formula; space group; case; method; shear modulus [GPa]; Young's modulus [GPa]; observed
TaFe₂B₂ (tantalum iron boride); I4/mmm; -; r2SCAN; 154; 380; -
intermetallic TiCo; Pm3̄m; no spin; r2SCAN+rVV10; 27.6; 79.2; TiCo (Pm-3m): shear modulus 54 GPa, Young's modulus 143 GPa
hollandite-type BaRu₆O₁₂; -; -; r2SCAN; 52; 139; -
Dy₅Se₇ (dysprosium selenide); C2/m; -; r2SCAN+rVV10; 37; 95; -
intermetallic Ti₂MoPd; P4/mmm; -; r2SCAN+rVV10; 52; 141; -
AgIn₃As₂S₂; P4̄m2; -; r2SCAN+rVV10; 19; 53; -
LiGdZn₂Ge₂ (lithium gadolinium zinc germanide); P3̄m1; -; r2SCAN; 51; 124; -
intermetallic Ni₄₇Cu₁₆Sn; I4/mmm; -; r2SCAN; 84; 221; -
La4Pd3Bi8; P-4m2; -; r2SCAN+rVV10; 24; 64; -
sillenite Bi₁₂GaO₂₀; -; -; r2SCAN+rVV10; 34; 89; -
Hf₄BN₂; C2/m; -; r2SCAN; 124; 305; -
Co₄Al₃Ge (cobalt aluminum germanide); Im3̄m; -; r2SCAN; 117; 291; -
intermetallic UMn; Fd3̄m; -; r2SCAN; 103; 229; -
GaAlN₂ (gallium aluminum nitride); P3m1; -; r2SCAN+rVV10; 122; 306; -
rutile germanium dioxide; P4₂/mnm; -; r2SCAN+rVV10; 150; 376; shear modulus 150.8 GPa (rutile structure, 298 K, isotropic average), Young's modulus 378 GPa (tetragonal)
MgInCrS4; Imma; -; r2SCAN; 32; 85; -